First-principles data

compound & space group & theory & remark & highest zone-center phonon frequency [cm⁻¹] & expt. \\
\hline
KO12P3Sn4 & F-43c, #219 & r2SCAN+rVV10 & without LO-TO splitting & 1073 & - \\
GaLaO4Zn & I-4, #82 & DFT (r2SCAN) & without LO-TO splitting & 670 & - \\
FH15Mg8 & Cm, #8 & hybrid DFT (HSE06) & without LO-TO splitting & 1462 & - \\
AuRbTe & Pmma, #51 & r2SCAN+rVV10 & without LO-TO splitting & 202 & - \\
rhombohedral potassium iodate & R3m, #160 & hybrid DFT (HSE06) & without LO-TO splitting & 788 & - \\
IrNaS2 & P-3m1, #164 & r2SCAN+rVV10 & without LO-TO splitting & 349 & - \\
Ga2PbS4 & I4, #79 & r2SCAN+rVV10 & without LO-TO splitting & 401 & - \\
BiNaPb2Te4 & P2/m, #10 & r2SCAN+rVV10 & without LO-TO splitting & 167 & - \\
GaInSe4Zn & I-4, #82 & DFT (r2SCAN) & without LO-TO splitting & 258 & - \\
Hg(IO3)2 & P21 & DFT (r2SCAN) & without LO-TO splitting & 792 & - \\
lithium yttrium fluoride (LiYF4) & I41/a, #88 & r2SCAN+rVV10 & without LO-TO splitting & 490 & highest zone-centre phonon = 447 cm⁻¹ (Raman) \\
Ba2Na2O2S4U & P-1, #2 & r2SCAN+rVV10 & without LO-TO splitting & 683 & - \\
Cl2Se3Tl2 & C2, #5 & r2SCAN+rVV10 & without LO-TO splitting & 254 & - \\
zirconium dibromide (ZrBr2) & P63/mmc, #194 & r2SCAN+rVV10 & without LO-TO splitting & 276 & - \\
RbSe & P-62m, #189 & r2SCAN+rVV10 & without LO-TO splitting & 268 & - \\
barium metatantalate (BaTa2O6) & P4/mmm, #123 & DFT (r2SCAN) & without LO-TO splitting & 888 & - \\
LiIn2AlF6 & Fm-3m & DFT (r2SCAN) & without LO-TO splitting & 531 & - \\
Cs2F6KLa & Fm-3m, #225 & DFT (r2SCAN) & without LO-TO splitting & 468 & - \\
Rb3TaO4 & P213 & r2SCAN+rVV10 & without LO-TO splitting & 857 & - \\
sodium hexafluorophosphate (NaPF6) & R-3, #148 & r2SCAN+rVV10 & without LO-TO splitting & 909 & - \\
CsICl & I4/mmm & r2SCAN+rVV10 & without LO-TO splitting & 193 & - \\
cuprous phosphide (Cu3P) & Pm-3m, #221 & DFT (r2SCAN) & without LO-TO splitting & 439 & - \\
HgO3V & P-1, #2 & r2SCAN+D4 & without LO-TO splitting & 1001 & - \\
O5SSi & C2/c, #15 & r2SCAN+rVV10 & without LO-TO splitting & 1230 & - \\
BeBr5LiPd & Pm, #6 & r2SCAN+rVV10 & without LO-TO splitting & 540 & - \\
BF6Lu & Pca21, #29 & DFT (r2SCAN) & without LO-TO splitting & 1109 & - \\
indium vanadate (InVO4) & I41/amd, #141 & DFT (PBEsol) & without LO-TO splitting & 908 & InVO4 (Cmcm): highest zone-centre phonon = 918 cm⁻¹ (Raman) \\
wolframite-type scandium niobate & - & DFT (r2SCAN) & without LO-TO splitting & 821 & - \\
cubic perovskite rubidium calcium fluoride & - & DFT (r2SCAN) & without LO-TO splitting & 416 & - \\
AsNbRu & F-43m, #216 & DFT (r2SCAN) & without LO-TO splitting & 243 & - \\
tantalum dioxybromide (TaO2Br) & Cmcm, #63 & r2SCAN+rVV10 & without LO-TO splitting & 853 & - \\
sodium phosphate dibasic (Na2HPO4) & Pmn21, #31 & DFT (r2SCAN) & without LO-TO splitting & 3045 & - \\